{"formula": "orthorhombic SiBr2 (silicon(II) bromide)", "sg": "Pnma", "xc": "optB86b-vdW", "volume [Å³/atom]": 32, "experiment": "SiBr2 (C2/c): volume 34.42 Å³/atom (250 K, diffraction)"}
{"formula": "orthorhombic OsCs2O5", "sg": "Pnma", "xc": "DFT-PBEsol", "volume [Å³/atom]": 18}
{"formula": "cubic MgBiBa2O6", "sg": "Fm-3m", "xc": "DFT (r2SCAN)", "volume [Å³/atom]": 15}
{"formula": "triclinic Sn2MnF6", "sg": "P1", "xc": "DFT (r2SCAN)", "volume [Å³/atom]": 15}